First-principles data

crystal & space group & system & method & remark & theoretical band gap E$_g$ [eV] & experiment \\
\hline
BaPbLu4O8 & Amm2 & - & optB86b-vdW & - & 2.73 & - \\
ZnThN$_2$ & Pmmn & - & LDA (VWN) & - & 0.54 & - \\
MgCd5S2Te4 & P3m1 & - & HSE06 hybrid DFT & - & 1.07 & - \\
ZrCu$_3$S$_4$ & I$\bar{4}$2m & - & r2SCAN meta-GGA & - & 0.00 & - \\
Mg$_2$Hg$_5$Se$_2$Te$_5$ & R3m & on the lattice of Mg2Cd5Se2Te5 & HSE06 hybrid DFT & - & 0.00 & - \\
rhombohedral BaTiO3 & R3m & -1.6% uniaxial strain along [1-100] & r2SCAN meta-GGA & - & 2.59 & unstrained BaTiO3 (P4mm): band gap 3.2 eV \\
MnCu$_8$ & I4/mmm & - & r2SCAN meta-GGA & not the ground state & 0.00 & - \\
AlB$_4$N$_5$ & Imm2 & -1% biaxial strain in the (001) plane & HSEsol & - & 4.48 & - \\
SrZnInCdGa & C2 & - & r2SCAN meta-GGA & - & 0.00 & - \\
VSSe & P3m1 & - & MS-B86bl & - & 0.00 & - \\
magnesium boron nitride (Mg$_3$BN$_3$) & P6$_3$/m & at 12 GPa & HSE06 hybrid DFT & - & 3.63 & - \\
Sr6AsN & C2/m & -3% uniaxial strain along [100] & r²SCAN+D3(BJ)-ATM & - & 0.00 & - \\